DFT results

With PBE, we obtain for AlB2-type VB2 [P6/mmm] (-0.8% uniaxial strain along [1-100]) a mean transverse strain ε_trans of 0.147 %.
With PBEsol, we obtain for Fe3C [Pnma] (-1.6% biaxial strain in the (001) plane) a calculated E_g of 0.00 eV. When unstrained Fe3C (Pnma) is measured, the band gap is 0 eV (a metal, no gap).
Calculations on NbRu [P4/mmm] (+0.5% uniaxial strain along [110]) with SevenNet-0 (machine-learned potential) yield a cell volume per atom of 16.2 Å3/atom. In the lab, unstrained NbRu (P4/mmm) shows a volume of 15.21 Å³/atom (diffraction).
Calculations on ScLuAl2O6 [P-3m1] with r2SCAN yield a cell volume per atom of 10.8 Å3/atom.
With PBE, we obtain for tetragonal AuFeGa2 [#123] a calculated E_g of 0.00 eV.
Calculations on CoGe [Pm-3m] (on the lattice of CoFe) with PBE yield a D(E) averaged from about 0.2 eV below to about 0.2 eV above E_F of 0.852 states/eV per atom, an average electron speed at the Fermi level of 2.822 10⁵ m/s, a spin polarization near E_F of -52.92 % and a largest on-site spin moment of 0.562 Bohr magnetons.
With MACE-MPA-0 (machine-learned potential), we obtain for TiIr2Al3 [P-3m1] a bulk modulus of 145 GPa.
With PBE, we obtain for monoclinic F3Nb2O2 [#15] (+3% biaxial strain in the (001) plane) an elastic strain energy of 12.29 meV/atom and an average in-plane stress (tensile positive) of 4.918 GPa.
With rSCAN, we obtain for trigonal AlAs3In2 [#156] a calculated E_g of 0.64 eV.
Calculations on tetragonal K2NbO6Ta [#123] (-0.5% biaxial strain in the (110) plane) with PET-MAD-S 1.6 (machine-learned potential) yield a cell volume per atom of 12.7 Å3/atom.
With PBE+D3(BJ), we obtain for wurtzite AlSb [#186] a bulk modulus of 54 GPa. As measured, AlSb (zincblende, F-43m) has a bulk modulus of 59 GPa.
With PBE+U, we obtain for orthorhombic EuGa3Ni2 [#63] a lattice parameter a of 10.16 angstrom, a unit-cell edge length b of 7.855 angstrom and a lattice constant c of 5.156 angstrom.
Calculations on monoclinic CuFI2V [#12] with r2SCAN (remark: doubtful: differences from other cells or methods may come from unequal k-meshes, smearings or other settings) yield a largest on-site spin moment of 2.077 Bohr magnetons.
With PET-OMat-S (machine-learned potential), we obtain for orthorhombic Ni2Pd [#71] an enthalpy of formation of 0.03 eV per atom.
With revPBE, we obtain for WN [P63/mmc] (remark: doubtful: it includes the strain energy of another functional's geometry) a relative energy E_rel vs. the WC-type polymorph of -96.86 meV/atom.
With LDA, we obtain for orthorhombic SSe3W2 [#31] (+1.8% shear strain between [100] and [010]) a calculated lowest direct band-gap energy E_dir of 1.199 eV.
Calculations on monoclinic Mo4S3Te5 [#6] (+3% biaxial strain in the (001) plane, other dimensions held) with PBE+D3(BJ) yield an average nearest-neighbor distance ⟨d_NN⟩ of 2.577 angstrom, a shortest bond length from Te to its first coordination sphere of 2.695 angstrom and a maximum first-shell bond length around tellurium of 2.809 angstrom.
With PBE, we obtain for hexagonal C2HfSi [#186] an enthalpy of formation of -0.08 eV per atom.
With HSE06, we obtain for MgO a calculated lowest direct band-gap energy E_dir of 6.470 eV. Experimentally, MgO (Fm-3m) has a band gap of 7.83 eV.
Calculations on anhydrite (CaO4S) [#63] with r2SCAN yield a cell volume per atom of 12.7 Å3/atom. Measurements on it find a volume of 12.73 Å³/atom (diffraction).
Calculations on tetragonal HgS2Zn [#115] (on the lattice of CdHgS2) with PBEsol (remark: doubtful: the gap is so narrow that the bands may be inverted) yield a harmonic mean of the directional hole effective masses of 0.084 m₀.
With PBE, we obtain for ZrCo4Ga4Al4 [I4/mmm] a largest on-site spin moment of 0.000 Bohr magnetons.
Calculations on rhombohedral Al8AsP7 [#160] (-0.75% biaxial strain in the (0001) plane) with PBE yield a lattice parameter a of 3.883 angstrom, a lattice constant c of 76.97 angstrom, a crystal density of 2.516 g/cm^3, an average nearest-neighbor distance ⟨d_NN⟩ of 2.382 angstrom, a shortest bond length from As to its first coordination sphere of 2.421 angstrom and a maximum first-shell bond length around arsenic of 2.471 angstrom.
Calculations on zinc-blende InP [F-43m] (-1% biaxial strain in the (001) plane) with GFN1-xTB (tight binding) yield an elastic strain energy of 1.301 meV/atom and an average in-plane stress (tensile positive) of -0.789 GPa.